Computed values

With DFT (r2SCAN), we obtain for Be2AlB (space group Cmcm) a density of 2.55 g/cc, an energy above the convex hull of competing phases of 127 meV atom⁻¹, a cohesive energy of the solid of 4.28 eV atom⁻¹ and a Fermi-level density of states of 0.16 per eV per atom.
With PBEsol+DMFT at 600 K, we obtain for NaMn3O4 (space group C2/m) a magnetic-ion contribution to the states at the poorer edge of the DMFT gap (0 if there is no gap or a wide band sets it) of 0.0 % and a mean persistent Mn moment (DMFT) of 4.5 μ_B.
Calculations on K3AgAu2Sb2 (space group C2/m) with DFT (r2SCAN) yield a net magnetization of 0.0 Bohr magnetons per atom.
With DFT (r2SCAN), we obtain for Tl2Sr2CaCu2O8 (space group I4/mmm) a net magnetization of 0.0 Bohr magnetons per atom.
With r2SCAN+rVV10, we obtain for Sr2MgIrO6 (space group I4/m) a V/N of 12 Å³/atom.
With DFT (r2SCAN), we obtain for WMoB2 (space group Amm2) a ΔHf of -0.4 eV atom⁻¹.
With DFT (r2SCAN), we obtain for SrBeGe2S6 (space group I4/mcm) a V/N of 24 Å³/atom.
With DFT (r2SCAN), we obtain for Na3NpF8 (space group I4/mmm) a V/N of 13 Å³/atom.
Calculations on Cs4NaBr3 (space group Im-3m) with r2SCAN+rVV10 yield a ΔHf of -1.4 eV atom⁻¹.
With diffusion Monte Carlo on cohesion (with LDA's fixed nodes), we obtain for orthorhombic beryllium silicon nitride (space group Pna2_1) a DMC cohesive energy of 5.86 eV atom⁻¹.
Calculations on KMnFeF7 (space group Imma) with r2SCAN+U yield a maximum local moment m_max of 4.09 μ_B, a spontaneous magnetization of 0.08 T and a min(E_non-FM) − EFM of -58 meV per magnetic atom.
Calculations on V2Se (space group P4/nmm) with DFT (r2SCAN) yield a ΔHf of -0.5 eV atom⁻¹.
Calculations on GdYSc4Al4 (space group P-4n2) with DFT (r2SCAN) yield a V/N of 23 Å³/atom.
With r2SCAN+U, we obtain for RbFeIO6 (space group C2) a density of 4.19 g/cc and an energy above the convex hull of competing phases of 52 meV atom⁻¹.
Calculations on KMn4AsS3 (space group Amm2) with r2SCANh yield a maximum local moment m_max of 4.11 μ_B, a spontaneous magnetization of 0.00 T and a min(E_non-FM) − EFM of -369 meV per magnetic atom.
Calculations on BeHF (space group Cmc2_1) with r2SCAN+rVV10 yield a V/N of 9 Å³/atom.
Calculations on zircon-type terbium chromate(V) with DFT-PBE yield a ΔHf of -2.6 eV atom⁻¹.
With DFT-PBE, we obtain for Er3Cu4Sn4 (space group Immm) an elastic shear modulus of 37.9 GPa and an E-modulus of 99 GPa.
With hybrid DFT (HSE06), we obtain for Pt2BPS2 (space group P2_1) a V/N of 14 Å³/atom.
Calculations on NaMoSi2O6 (space group C2/c) with hybrid DFT (HSE06) yield a maximum local moment m_max of 1.60 μ_B and a spontaneous magnetization of 0.00 T.
Calculations on copper disulfide (space group Pnma) (nonmagnetic calculation) with DFT (r2SCAN) yield a ΔHf of -0.1 eV atom⁻¹.
Calculations on ScCrP (space group Pnma) with DFT (r2SCAN) yield a V/N of 15 Å³/atom.
Calculations on KCu3RuSe4 (space group P2) with DFT (r2SCAN) yield a maximum local moment m_max of 1.90 μ_B, a spontaneous magnetization of 0.00 T, an unsigned degree of spin polarisation at EF of 0.0 % and a min(E_non-FM) − EFM of -24 meV per magnetic atom.
Calculations on Li2Zn3O4 (space group Pmn2_1) with DFT (r2SCAN) yield a calculated smallest direct band-gap energy Eg,dir of 1.71 eV.
Calculations on In2CrTe4 (space group C2) with r2SCAN+rVV10 yield a V/N of 34 Å³/atom.
With DFT (r2SCAN), we obtain for V6SbTe (space group Pm-3) a B0 of 189 GPa.
In experiments on Zr3GeO8 (I-42m), the volume is 10.91 Å³/atom (diffraction). With DFT-PBE, we obtain for Zr3GeO8 (space group I-42m) a V/N of 11 Å³/atom.
Calculations on K2P3 (space group Fmmm) with DFT (r2SCAN) yield a V/N of 29 Å³/atom.
Experiment gives TiO2 (P42/mnm) a volume of 10.41 Å³/atom (diffraction). Calculations on rutile titanium dioxide with DFT-PBE yield a V/N of 11 Å³/atom.
Calculations on CsCuCd2Te3 (space group P222_1) with r2SCAN+rVV10 yield a ΔHf of -0.6 eV atom⁻¹.
Calculations on CaTiN2 (space group I-42d) with r2SCAN+rVV10 yield a ΔHf of -1.6 eV atom⁻¹.
With DFT (r2SCAN), we obtain for GdGa2 (space group P6/mmm) an elastic shear modulus of 63.2 GPa and an E-modulus of 150 GPa.